Relaxed structures from a DFT study of Ti on Al's site in AlAs (F-43m)

They can include metastable forms and reference structures, such as a clean host or a free molecule. Learned potentials proposed many of the starting structures, and made any amorphous part.

A periodic cell (Al26As27Ti, charge +1), relaxed in DD-RSH-CAM:
54
Lattice="-8.5181 0 8.5181 0 8.5181 8.5181 -8.5181 8.5181 0" pbc="T T T"
Al -2.842 2.849 0.027
Al -5.651 5.657 0.03
Al -5.676 2.846 2.842
Al -0.026 2.852 2.846
Al -2.84 5.681 2.842
Al -5.67 8.512 2.847
Al -2.864 0.044 2.863
Al -8.493 5.659 2.866
As -4.261 4.27 4.26
As -7.096 7.11 4.261
As -9.931 9.943 4.27
Al -5.655 0.045 5.655
Al -8.497 2.847 5.678
Al -2.84 2.847 5.674
Al -11.348 5.678 5.688
Al -5.679 5.683 5.677
Al -0.028 5.659 5.653
Al -8.515 8.517 5.688
Al -2.843 8.513 5.674
Al -5.681 11.351 5.683
As -7.102 4.273 7.098
As -9.939 7.105 7.099
As -4.265 7.112 7.094
As -12.763 9.945 7.102
As -7.098 9.943 7.098
As -9.935 12.774 7.102
Al -5.672 2.851 8.487
Al -8.517 5.691 8.516
Al -2.867 5.659 8.487
Al -11.348 8.519 8.521
Al -5.688 8.518 8.517
Al -8.516 11.349 8.519
Ti -8.508 16.963 8.527
As -9.934 4.276 9.935
As -12.771 7.109 9.941
As -7.1 7.104 9.938
As -15.637 9.942 9.915
As -9.937 9.944 9.937
As -4.271 9.945 9.931
As -12.781 12.771 9.94
As -7.102 12.776 9.937
As -9.974 15.602 9.966
Al -5.685 5.681 11.349
Al -8.519 8.52 11.349
Al -11.354 11.35 11.355
As -9.939 7.111 12.773
As -12.777 9.944 12.779
As -7.105 9.947 12.767
As -15.612 12.773 12.773
As -9.939 12.77 12.782
As -12.776 15.611 12.779
As -12.771 12.771 15.616
As -15.583 15.601 15.584
As -9.909 9.928 15.651

A periodic cell (Al26As27Ti, net moment 1 μB), relaxed in DD-RSH-CAM:
54
Lattice="-8.5181 0 8.5181 0 8.5181 8.5181 -8.5181 8.5181 0" pbc="T T T"
Al -5.684 2.851 2.842
Al -2.861 0.017 2.855
As -7.106 7.113 4.249
As -4.261 4.274 4.257
As -9.937 9.95 4.256
Al -5.661 0.016 5.658
Al -8.523 2.845 5.679
Al -2.839 2.85 5.673
Al -11.354 5.682 5.679
Al -5.687 5.692 5.669
Al -8.521 8.526 5.676
As -7.105 4.276 7.089
As -9.94 7.11 7.095
As -4.271 7.111 7.091
As -7.101 9.947 7.096
As -12.776 9.953 7.093
As -9.938 12.785 7.096
Al -11.36 2.854 8.523
Al -5.68 2.857 8.507
Al -14.164 5.658 8.522
Al -8.521 5.688 8.515
Al -2.875 5.66 8.504
Al -11.36 8.527 8.514
Al -5.681 8.527 8.519
Al -8.519 11.362 8.516
Ti -8.516 16.977 8.518
As -9.939 4.277 9.94
As -12.774 7.111 9.938
As -7.101 7.109 9.936
As -9.94 9.947 9.934
As -15.59 9.969 9.945
As -4.266 9.954 9.939
As -12.79 12.776 9.937
As -7.101 12.787 9.935
As -10.019 15.579 9.969
Al -8.521 2.849 11.353
Al -11.356 5.693 11.36
Al -5.687 5.682 11.352
Al -14.189 8.533 11.362
Al -8.519 8.526 11.355
Al -11.362 11.361 11.352
Al -8.524 14.195 11.362
As -9.936 7.113 12.779
As -7.103 9.95 12.776
As -12.779 9.954 12.774
As -15.619 12.78 12.774
As -9.941 12.778 12.776
As -12.779 15.614 12.774
Al -8.52 5.678 14.187
Al -11.371 8.532 14.187
Al -14.198 11.361 14.195
As -9.97 9.963 15.605
As -12.767 12.773 15.609
As -15.541 15.577 15.578

A periodic cell (Al26As27Ti, charge -1, net moment 2 μB), relaxed in DD-RSH-CAM:
54
Lattice="-8.5181 0 8.5181 0 8.5181 8.5181 -8.5181 8.5181 0" pbc="T T T"
As -7.099 7.101 4.244
As -4.259 4.261 4.26
As -9.943 9.942 4.252
Al -5.679 5.691 5.678
Al -8.519 8.516 5.667
Al -11.35 11.356 5.685
As -7.092 4.265 7.093
As -9.941 7.102 7.096
As -4.247 7.101 7.099
As -12.783 9.942 7.092
As -7.097 9.937 7.097
As -9.935 12.79 7.101
Al -8.517 5.675 8.518
Al -11.368 8.517 8.518
Al -5.668 8.516 8.521
Al -14.198 11.358 8.535
Al -8.516 11.362 8.519
Al -11.364 14.186 8.545
Ti -8.516 17.022 8.52
As -9.941 4.266 9.944
As -12.79 7.101 9.937
As -7.095 7.1 9.942
As -9.937 9.937 9.939
As -4.251 9.941 9.943
As -12.787 12.772 9.934
As -7.1 12.792 9.937
As -15.558 10.005 9.995
As -9.995 15.554 9.994
Al -11.357 5.69 11.358
Al -8.515 8.517 11.37
Al -14.192 8.551 11.361
Al -17.018 11.358 11.356
Al -11.361 11.361 11.361
Al -5.684 11.356 11.351
Al -14.19 14.194 11.365
Al -8.548 14.186 11.366
Al -11.354 17.011 11.356
As -9.936 7.1 12.789
As -12.776 9.945 12.779
As -7.092 9.943 12.785
As -15.621 12.772 12.768
As -9.935 12.77 12.787
As -12.776 15.633 12.778
Al -11.359 8.548 14.195
Al -14.193 11.362 14.194
Al -8.537 11.358 14.2
Al -17.007 14.187 14.192
Al -11.362 14.193 14.191
Al -14.198 17.011 14.2
As -9.997 10.005 15.559
As -12.765 12.771 15.62
As -15.559 15.554 15.561
Al -11.353 11.358 17.02
Al -14.188 14.185 17.008

A periodic cell (Al26As27Ti, charge -3), relaxed in DD-RSH-CAM:
54
Lattice="-8.5181 0 8.5181 0 8.5181 8.5181 -8.5181 8.5181 0" pbc="T T T"
Al -2.849 5.672 2.831
Al -5.725 8.521 2.817
Al -8.501 11.336 2.833
As -7.114 7.1 4.24
As -4.269 4.238 4.259
As -9.937 9.918 4.257
Al -5.7 5.682 5.672
Al -8.511 8.496 5.687
Al -2.852 8.519 5.668
Al -11.342 11.327 5.685
Al -5.7 11.353 5.656
Al -8.522 14.158 5.675
As -7.093 4.267 7.08
As -9.945 7.098 7.118
As -4.251 7.085 7.096
As -12.791 9.937 7.101
As -7.092 9.944 7.084
As -9.946 12.769 7.112
Al -5.708 2.838 8.544
Al -8.519 5.651 8.524
Al -11.364 8.504 8.529
Al -5.691 8.498 8.504
Al -8.52 11.33 8.52
Al -5.714 14.167 8.497
Al -11.333 14.19 8.552
As -12.806 7.088 9.925
As -7.108 7.109 9.928
As -4.251 9.918 9.931
As -12.79 12.783 9.925
As -7.115 12.775 9.932
As -9.934 15.597 9.936
As -9.959 4.255 9.951
As -9.959 9.946 9.954
As -15.596 9.979 9.956
Al -5.698 5.666 11.345
Al -5.699 11.328 11.333
Al -8.551 14.194 11.337
Al -11.332 16.981 11.341
Al -8.533 8.501 11.358
Al -11.368 11.358 11.365
As -15.635 12.785 12.747
As -9.953 7.09 12.785
As -12.8 9.925 12.754
As -7.11 9.942 12.772
As -9.948 12.797 12.777
As -12.785 15.624 12.775
Al -5.703 8.495 14.198
Al -8.543 11.372 14.184
Al -11.356 14.181 14.209
As -10.009 10.008 15.525
As -12.785 12.771 15.616
As -15.587 15.541 15.551
Ti -8.505 8.53 16.952
Al -11.357 11.347 17.01

A periodic cell (Al26As27Ti, charge -3, net moment 2 μB), relaxed in DD-RSH-CAM with forces of up to 0.10 eV/Å left:
54
Lattice="-8.5181 0 8.5181 0 8.5181 8.5181 -8.5181 8.5181 0" pbc="T T T"
As -7.097 7.106 4.248
As -4.257 4.252 4.261
As -9.928 9.94 4.259
Al -11.35 5.672 5.689
Al -5.687 5.681 5.681
Al -8.501 8.51 5.684
Al -11.339 11.339 5.694
As -7.089 4.268 7.091
As -9.932 7.112 7.109
As -4.247 7.098 7.097
As -12.782 9.94 7.107
As -7.081 9.957 7.088
As -9.93 12.785 7.11
Al -8.512 5.665 8.523
Al -11.354 8.51 8.534
Al -5.679 8.509 8.509
Al -8.511 11.341 8.523
Al -14.209 11.358 8.548
Al -11.344 14.186 8.541
Al -5.693 14.19 8.496
As -9.943 4.268 9.949
As -12.791 7.103 9.937
As -7.096 7.114 9.934
As -4.251 9.942 9.933
As -12.781 12.785 9.928
As -7.101 12.792 9.931
As -15.559 10.005 9.999
As -9.947 9.955 9.954
As -9.981 15.553 9.992
Al -5.695 11.343 11.344
Al -11.353 5.681 11.353
Al -5.682 5.67 11.351
Al -14.21 8.533 11.353
Al -8.523 8.509 11.359
Al -17.007 11.358 11.354
Al -11.361 11.361 11.372
Al -8.533 14.186 11.357
Al -11.341 17.012 11.351
As -9.938 7.101 12.786
As -12.779 9.933 12.775
As -7.102 9.944 12.782
As -15.625 12.793 12.762
As -9.933 12.792 12.79
As -12.776 15.638 12.778
Al -11.351 8.528 14.194
Al -14.196 11.362 14.18
Al -8.541 11.362 14.2
Al -17.017 14.182 14.199
Al -14.211 17.011 14.207
As -10.012 10.017 15.539
As -12.775 12.785 15.622
As -15.576 15.556 15.563
Ti -8.527 8.525 17.029
Al -11.348 11.363 17.01
